Computed values

Experiment gives CuS (hexagonal, P63/mmc) a formation enthalpy of -52.3 kJ/mol (298 K). cupric sulfide in F-43m, No. 216 was studied in MACE-MPA-0 (machine-learned potential) (remark: doubtful: it includes the strain energy of another functional's geometry), where its enthalpy of formation equals -0.18 eV per atom.
Ca6PBiCl6 in P4/mmm was studied in DFT (r2SCAN) (remark: doubtful: it includes the strain energy of another functional's geometry), where its enthalpy of formation equals -2.17 eV per atom.
Cu2GaInO4 in Pmma, No. 51 was studied in DFT (PBE), where its enthalpy of formation equals -1.21 eV per atom.
Mo2TaTi in Pmmm, No. 47 was studied in PET-OMAD-S (machine-learned potential), where its enthalpy of formation equals -0.08 eV per atom.
When PdS (P42/m) is measured, the formation enthalpy is -75 kJ/mol. vysotskite (palladium(II) sulfide) in P4_2/m, No. 84 was studied in DFT-LDA (remark: doubtful: it includes the strain energy of another functional's geometry), where its enthalpy of formation equals -0.48 eV per atom.
Within PBE+U, Co2O3Tl2 in P4_32_12, No. 96 is found to have an enthalpy of formation of -0.94 eV per atom.
Within DFT (PBEsol), CsGe3Pt in I4mm, No. 107 is found to have an enthalpy of formation of -0.20 eV per atom.
When ZrTe2 (P-3m1) is measured, the formation enthalpy is -294.1 kJ/mol (powder, 298.15 K, fluorine combustion calorimetry). zirconium(IV) telluride in P-3m1, No. 164 was studied in optB88-vdW (remark: doubtful: it includes the strain energy of another functional's geometry), where its enthalpy of formation equals -0.90 eV per atom.